First-principles data

formula  space group  system  theory  cell volume per atom [Å^3/atom]  observed
HfZn  P4/mmm, No. 123  -  r2SCAN  17.6  -
RuRhPt2Al4  P4mm  -  SOGGA11  13.9  -
CoAl$_{5}$  I4/mcm, No. 140  -  PBEsol  15.2  -
In5Ga  C2/m  -  HSE12s  25.4  -
BaMgPtO$_{3}$  C2/m, No. 12  -  MACE-MPA-0 (machine-learned potential)  15.4  -
Zn2HgAsI3  Pm  +1.6% biaxial strain in the (010) plane  PET-OMAD-S (machine-learned potential)  34.3  -
Pt$_{2}$CuAu  I4/mmm, No. 139  -  PET-OMAD-S (machine-learned potential)  14.6  -
Mn3Pb  P63/mmc  -  vdW-DF2  16.6  -
InGaSSe2  Cc  -  vdW-DF3-opt1  25.4  -
ordered Ga$_{0.75}$Al$_{0.25}$P$_{0.25}$As$_{0.75}$  Amm2, No. 38  +1.5% biaxial strain in the (001) plane  MS-B86bl  23.1  -
BaSrCa$_{2}$P$_{2}$O  I4mm, No. 107  +1% uniaxial strain along [001]  PBEsol  24.1  -
Ga$_{6}$Se$_{5}$S  P3m1, No. 156  +0.8% uniaxial strain along [1-100]  HSE06+D3(BJ)  23.2  -
SrRhO$_{3}$  Imma, No. 74  -  PET-OMat-S (machine-learned potential)  12.5  -
triclinic Al4TeSeS2Br4  P1  -  r²SCAN+D4  28.9  -
Hf$_{2}$TaN$_{2}$  R$\bar{3}$m, No. 166  -  r2SCAN  13.4  -
CdSbO$_{2}$F  P2$_{1}$/m, No. 11  -  rVV10  16.0  -
Li2GeS3  Imm2  -  r2SCAN  20.1  -
SnGe  Imm2  -  SOGGA  28.2  -
α-Zr$_{2}$N$_{2}$S  -  -  PET-OMAD-S (machine-learned potential)  14.2  volume = 14.43 Å³/atom (diffraction)
CuAl$_{3}$  P2$_{1}$/m, No. 11  -  EAM (force field)  15.5  -
RuIrNi2Si8  P4/mmm  -  r²SCAN+SOC  14.0  -
ordered Cd$_{0.4}$Hg$_{0.4}$Zn$_{0.2}$S  I$\bar{4}$m2, No. 119  -1.5% biaxial strain in the (001) plane  HSE06  24.2  -
ZrIr$_{2}$Zn  P4/mmm, No. 123  +0.75% biaxial strain in the (110) plane  LDA  15.0  -
TaAu  P4/nmm, No. 129  -  BEEF-vdW  18.2  -